First-principles data

BLYP gives Pt2Al (Fm-3m, No. 225) a cell volume per atom of 17.5 Å³ per atom.
DFT (PBEsol) predicts that AlSi3C3N (Pm, No. 6) has a cell volume per atom of 10.4 Å³ per atom.
HSE06 hybrid DFT gives NiGe2 (Fm-3m) a cell volume per atom of 15.3 Å³ per atom.
r2SCAN meta-GGA gives CdBe2S2Se (Imm2, No. 44) (+0.8% uniaxial strain along [100]) a cell volume per atom of 18.4 Å³ per atom.
r2SCAN meta-GGA gives HfNi2Si2 (I4/mmm, No. 139) a cell volume per atom of 13.3 Å³ per atom.
DFT-LDA predicts that BaAgZn2Ga (Imm2, No. 44) (at 1 GPa) has a cell volume per atom of 20.5 Å³ per atom.
SevenNet-0 (machine-learned potential) gives YSbSe (I4/mmm, No. 139) a cell volume per atom of 26.0 Å³ per atom.
r2SCAN meta-GGA predicts that Ba6SSe3Te2 (C2/m, No. 12) has a cell volume per atom of 38.5 Å³ per atom.
r2SCAN meta-GGA predicts that Pd3Au (Cmmm) has a cell volume per atom of 15.6 Å³ per atom.
DFT (PBEsol) predicts that In3Ga2Al2P7 (R3m, No. 160) has a cell volume per atom of 22.4 Å³ per atom.
MACE-MPA-0 (machine-learned potential) predicts that Ba6Se3TeS2 (C2/m, No. 12) has a cell volume per atom of 37.1 Å³ per atom.
OFR2 gives FePd (I41/amd) a cell volume per atom of 13.3 Å³ per atom.
r2SCAN meta-GGA gives ZrPtNi4 (F-43m) a cell volume per atom of 12.7 Å³ per atom.
revTPSS gives MnCuAl2 (P4/mmm, No. 123) a cell volume per atom of 12.8 Å³ per atom.
r2SCAN0 gives AuGaTe2 (I-42d) a cell volume per atom of 29.4 Å³ per atom.
Measurements on Zr2Pd (I4/mmm) find a volume of 19.87 Å³/atom (diffraction). HSE06 hybrid DFT predicts that MoSi2-type Zr2Pd (I4/mmm, No. 139) has a cell volume per atom of 20.0 Å³ per atom.
rVV10 gives MoVS2Se2 (P3m1, No. 156) (at 4 GPa) a cell volume per atom of 18.3 Å³ per atom.
PET-OMat-S (machine-learned potential) gives CdZrCu4 (F-43m, No. 216) a cell volume per atom of 14.6 Å³ per atom.
PET-OMAD-S (machine-learned potential) predicts that TaIrSn (F-43m, No. 216) has a cell volume per atom of 19.6 Å³ per atom.
SevenNet-l3i5 (machine-learned potential) gives YMn2Sn2 (Fmmm) a cell volume per atom of 20.7 Å³ per atom.
PET-MAD-S 1.6 (machine-learned potential) predicts that KVBrCl5 (Imm2, No. 44) has a cell volume per atom of 29.1 Å³ per atom.
DFT (PBEsol) gives SrAg2GaSn (Imm2, No. 44) a cell volume per atom of 22.7 Å³ per atom.
Experimentally, unstrained Sr2Ge (Pnma) has a volume of 33.67 Å³/atom (diffraction). r2SCAN meta-GGA predicts that distrontium germanide (Fm-3m, No. 225) (-1.5% uniaxial strain along [111]) has a cell volume per atom of 37.0 Å³ per atom.
SCAN+rVV10 predicts that CuPS3 (P42/mnm) has a cell volume per atom of 20.3 Å³ per atom.